Computed values

MACE-MPA-0 (machine-learned potential) run on germanium nitride (space group I4̄3d, cubic), neutral Ge self-interstitial, Ge-rich case, periodic cell with 28 atoms finished: formation energy = 6.9 eV
HSE run on ordered Ge₀.₅Si₂.₅N₄ (space group I4̄, tetragonal), Al substituting for Si (site 2 of 2), x_Al = 10% finished: calculated widest gap near the Fermi level = 4.557 eV, calculated gap between filled and empty levels = 0.000 eV, net spin moment of the cell = 1 μB, largest spin moment on one atom = 0.071 μB
MACE-MPA-0 (machine-learned potential) run on ZrTa3C4 (space group P21/m) finished: lowest optical phonon at the zone centre (negative if imaginary) = 97.71 cm⁻¹
GGA-PBEsol run on Al₂InScO₆ (space group R3, rhombohedral), neutral In on the Sc site, supercell size: 40 atoms finished: calculated widest gap near the Fermi level = 3.433 eV, calculated gap between filled and empty levels = 3.433 eV
GGA-PBE run on rhodium(III) sulfide (space group R3̄c, rhombohedral), Ni substituting for Rh, sublattice concentration 1/12 finished: calculated gap between filled and empty levels = 0.000 eV
PET-OMat-S (machine-learned potential) run on Si₃Ge₂Sn (space group Cm, monoclinic) finished: volume = 24 Å³ per atom
PET-OMAD-S (machine-learned potential) run on TiTa2Ge2Si4 (space group C2), neutral Si vacancy (next to 2 Ge, 7 Si, 2 Ta and 3 Ti), 27-atom cell, from the pure elements finished: formation energy = 2.1 eV
vdW-DF-cx run on ZrTaSnSe6 (space group P3m1) (remark: doubtful) finished: density of states within about 0.4 eV of the Fermi level = 0.277 states/eV per atom
GGA-PBE run on Au2InSnSb2 (space group R3m) finished: formation energy = -0.1 eV per atom
GGA-PBE run on fluorite-type CoSi2 (space group Fm-3m) finished: density of states within about 0.2 eV of the Fermi level = 0.339 states/eV per atom, mean Fermi velocity = 7.533 10⁵ m/s
GGA-PBEsol run on Ti2HfCN2 (space group Imm2), Mo substituting for Ti (site 2 of 2), 1 in 10 finished: density of states within about 0.4 eV of the Fermi level = 0.334 states/eV per atom
GGA-PBEsol run on quartz-type germanium dioxide finished: volume = 14 Å³ per atom [measured: volume 13.54 Å³/atom (298 K, diffraction)]
GGA-PBEsol run on Pb₃SeTe₂(101̄0) slab (space group P3̄m1, trigonal), 3.9-Å-thick slab finished: electron affinity = 4.0 eV
SevenNet-l3i5 (machine-learned potential) run on ordered Mg₀.₈Zn₀.₂O (space group Immm, orthorhombic) finished: bulk modulus = 148 GPa
GGA-PBEsol run on MgSiAs2, (11-20) film, about 10 Å thick (on the ordered crystal's own axes), with Bi for the outermost As finished: electron affinity = 4.2 eV
DFT-LDA run on Ga₆N₅P (space group P3m1, trigonal) finished: density of states within about 0.4 eV of the Fermi level = 0.047 states/eV per atom
r²SCAN run on AlSc₃YN₅ (space group Cm, monoclinic) finished: lattice constant a = 10.57 Å, lattice constant b = 3.192 Å, lattice constant c = 7.830 Å
DFT-LDA run on BaPtSi3 (space group I4mm) finished: density of states within about 0.4 eV of the Fermi level = 0.329 states/eV per atom
GGA-PBEsol run on cesium tin(IV) iodide double perovskite finished: lattice constant a = 11.56 Å, density = 4.932 g/cm³, mean distance to the nearest neighbour = 3.142 Å, shortest distance between two atoms = 2.873 Å [measured: a = 11.628 Å (cubic vacancy-ordered perovskite, powder XRD)]
HSE run on anatase titanium dioxide(110) slab (space group I4₁/amd, tetragonal), 4.0-Å-thick slab finished: calculated smallest direct gap = 3.490 eV [measured: bulk TiO2 (anatase, I41/amd): smallest direct gap 3.5 eV]
GGA-PBEsol run on CaAl2Si2-type Cd₂BaAs₂(101̄1) slab, 10.6-Å-thick slab (remark: doubtful: it includes the strain energy of another functional's geometry) finished: surface energy = 0.4 J/m²
AM05 run on Rb5Ca2As3 (space group I4/mmm) (remark: doubtful: the gap is so narrow that the bands may be crossed or inverted) finished: calculated band gap = 0.1 eV
HSE run on wurtzite magnesium telluride(112̄0) slab, 16.0-Å-thick slab finished: electron affinity = 3.0 eV
r²SCAN run on TaTi₃Si₈ (space group C222, orthorhombic), Mn substituting for Ti (site 2 of 2), sublattice concentration 1/6 (remark: doubtful: it includes the strain energy of another functional's geometry) finished: substitution energy = 1.6 eV